Formula, Space group, Case, Functional, Remark, Calculated band gap E_g [eV], observed
Sn2SbTe2Se, "Pm, no. 6", -, rVV10, -, 0.00, -
ditellurium iodide, "C2/m, no. 12", -, vdW-DF-cx, -, 0.32, "Te2I (phase not stated): band gap = 0.69 eV (single crystal, thermal gap from conductivity, electrical conductivity vs temperature)"
SeBr3, "Cm, no. 8", at the lattice parameters of TeBr3, TASK, -, 1.90, -
TiNaPO5, "C2/c, no. 15", at the lattice parameters of NaZrPO5, LDA, -, 2.32, -
C6H16Al2Cl4N2, "P-1, no. 2", -, MGGAC, -, 6.72, -
TiWCa2O6, "C2/m, no. 12", -, HSE06, -, 0.00, -
PbSrPBr, "Pmm2, no. 25", -, evGW0@r²SCAN, -, 1.30, -
La4SSe5, "Immm, no. 71", -, EV93, -, 1.13, -
CuAg2AsSe4, "Aem2, no. 39", -, HSE06, -, 0.00, -
NiPt, "Pmmn, no. 59", -, optPBE-vdW, -, 0.00, "Pt0.5Ni0.5 (alloy, disordered fcc, Fm-3m): band gap = 0 eV (a metal, no gap)"
AlBNP, "C2/m, no. 12", at 5 gigapascals, HSE06, -, 2.09, -
In5P2As3, I-4m2, +1.6% biaxial strain in the (110) plane, revPBE0, "doubtful: the k-mesh, or the interpolation on it, may be too coarse", 1.20, "In5P2As3 (alloy, F-43m): band gap = 0.79 eV (film, 77 K, photoluminescence)"
Cd2MgTe3, "Imm2, no. 44", -, HSE06, -, 2.16, -
PdNiCuIn, Pmmm, -, N12, -, 0.00, -
Co2Al3, I4/mmm, at 4.5 GPa, PBEsol, -, 0.00, -
Cr2LuYO8, "I-4m2, no. 119", ISPIN = 1, optB86b-vdW, -, 0.00, -